Calculated properties

Crystal, Space group, System, Theory, Result, experimental value
NaCuSe, P4/nmm, -, GGA-PBEsol, a-axis length 4.027 Å; c 6.807 Å, "a = 4.1, c = 6.82 Å (diffraction)"
Sb4PTe5, -, "freestanding sheet, middle dopant–dopant configuration", GGA-PBE, a-axis length 8.375 Å; distance between the outermost atomic planes 7.612 Å; minimum P–P separation 6.186 Å, -
Hf2Zr2S5Se3, Cm, -, PBE+D3(BJ), a-axis length 13.35 Å; b lattice parameter 3.659 Å; c 12.65 Å; crystallographic density Dx 5.695 g/cm³; mean nearest-neighbour distance 2.571 Å; lattice angle β of the conventional cell 117.9 degrees, -
YSc3Al3N7, R3m, -, GGA-PBEsol, a-axis length 3.090 Å; c 52.71 Å, -
TiTaC2, R-3m, "P_C defect, substituted fraction x = 1/14", r2SCAN meta-GGA, "a-axis length 3.152 Å; c 15.40 Å; doped-site bond distance d_avg, averaged over the 6 nearest neighbours 2.377 Å; relative change in volume per atom 3.340 %", -
MnS (manganese monosulfide), R-3m, -, GGA-PBE, a-axis length 3.640 Å; c 8.824 Å, -
ZrRuP (zirconium ruthenium phosphide), Pnma, "Hf_Zr defect, x_Hf = 25%", r2SCAN meta-GGA, "a-axis length 6.430 Å; b lattice parameter 3.873 Å; c 7.312 Å; doped-site bond distance d_avg, averaged over the 11 nearest neighbours 2.849 Å; relative change in volume per atom -0.553 %", -
TaMoS4, P-6m2, biaxially strained by +1% in the (0001) plane, PBE+D3(BJ), a-axis length 3.260 Å; c 11.98 Å, -
SnGe3, P3m1, -, DFT-LDA, a-axis length 4.097 Å; c 13.70 Å, -
Ga2AlN3, P3m1, "P substituting for N (site 3 of 6), 1 in 18", GGA-PBE, "a-axis length 3.229 Å; c 15.73 Å; doped-site bond distance d_avg, averaged over the 4 nearest neighbours 2.251 Å; relative change in volume per atom 4.017 %", -
LiScBi2O7, C2, "N substituting for O (site 3 of 4), 7.14% N", GGA-PBE, "a-axis length 7.274 Å; b lattice parameter 8.002 Å; c 5.455 Å; doped-site bond distance d_avg, averaged over the 2 nearest neighbours 2.214 Å; relative change in volume per atom 1.148 %", -
MgCdZn2S4, P3m1, -, GGA-PBE, a-axis length 3.971 Å; c 13.04 Å; crystallographic density Dx 3.689 g/cm³; mean nearest-neighbour distance 2.397 Å; minimum nearest-neighbour distance 2.352 Å, -
HgZnTe2, P3m1, -, GGA-PBEsol, a-axis length 4.435 Å; c 7.327 Å, -
ZnGeN2, P3m1, -, GGA-PBEsol, a-axis length 3.172 Å; c 5.289 Å, -
Nb (niobium metal), I4/mmm, biaxially strained by +1.5% in the (001) plane, GGA-PBEsol, a-axis length 3.319 Å; c 3.214 Å, -
GaAlN2, P3m1, "Ge_Ga defect, substituted fraction x = 1/9", DFT-LDA, "a-axis length 3.135 Å; c 5.082 Å; doped-site bond distance d_avg, averaged over the 4 nearest neighbours 1.901 Å; relative change in volume per atom 1.107 %", -